Computed values

Within HSE12, Bi1 Ca2 O6 Os1 [R3̄] (-2% biaxial strain in the (0001) plane) (remark: doubtful: the result may have an error that comes from the set-up or the analysis) is found to have a threshold energy for strong absorption (10 per micrometer) of 3.205 eV, a reflectance at 589 nm of 17.33 %, an index of refraction n for 589 nm light of 2.426, an Im(ñ) at 589 nm of 0.000, an index of refraction n for 193 nm light of 1.996 and an Im(ñ) at 193 nm of 0.945.
Within DFT (r2SCAN), Cl1 Cs1 F6 [R3̄m] is found to have a threshold energy for strong absorption (10 per micrometer) of 3.482 eV, a reflectance at 589 nm of 10.07 %, an index of refraction n for 589 nm light of 1.930 and an Im(ñ) at 589 nm of 0.000.
I2 Yb1 [Pnnm] (+5.4% shear strain between [001] and [100]) was studied in DFT (r2SCAN), where its threshold energy for strong absorption (10 per micrometer) equals 5.005 eV, its reflectance at 589 nm equals 11.71 %, its index of refraction n for 589 nm light equals 2.040, its Im(ñ) at 589 nm equals 0.000, its index of refraction n for 193 nm light equals 2.562 and its Im(ñ) at 193 nm equals 1.472.
F6 Mo1 Sb1 [R3̄] was studied in hybrid DFT (HSE06), where its threshold energy for strong absorption (10 per micrometer) equals 5.723 eV, its reflectance at 589 nm equals 6.862 %, its index of refraction n for 589 nm light equals 1.710, its Im(ñ) at 589 nm equals 0.000, its index of refraction n for 193 nm light equals 1.925 and its Im(ñ) at 193 nm equals 0.964.
Experimentally, O2 S1 (Aea2) has a refractive index of 1.48 (film, at 670 nm, 85 K, two-angle laser interferometry). O2 S1 [Aea2] (-0.8% uniaxial strain along [100]) was studied in B1WC, where its threshold energy for strong absorption (10 per micrometer) equals 5.152 eV, its reflectance at 589 nm equals 6.309 %, its index of refraction n for 589 nm light equals 1.671, its Im(ñ) at 589 nm equals 0.000, its index of refraction n for 193 nm light equals 2.239 and its Im(ñ) at 193 nm equals 0.656.
SrHfPb2O6 [F-43m] was studied in DFT-PBEsol, where its threshold energy for strong absorption (10 per micrometer) equals 3.496 eV, its reflectance at 589 nm equals 19.40 %, its index of refraction n for 589 nm light equals 2.574, its Im(ñ) at 589 nm equals 0.000, its index of refraction n for 193 nm light equals 2.068 and its Im(ñ) at 193 nm equals 1.250.
Within DFT (r2SCAN), Mg2ZnCdO4 [P1] (Cm order) is found to have a threshold energy for strong absorption (10 per micrometer) of 3.749 eV, a reflectance at 589 nm of 11.65 %, an index of refraction n for 589 nm light of 2.036, an Im(ñ) at 589 nm of 0.000, an index of refraction n for 193 nm light of 2.091 and an Im(ñ) at 193 nm of 0.668.
Within DFT (r2SCAN), As1 Ga4 P1 Sb2 [Amm2] (at 1.5 GPa) is found to have a threshold energy for strong absorption (10 per micrometer) of 1.865 eV, a reflectance at 589 nm of 38.40 %, an index of refraction n for 589 nm light of 4.121, an Im(ñ) at 589 nm of 0.733, an index of refraction n for 193 nm light of 1.144 and an Im(ñ) at 193 nm of 2.569.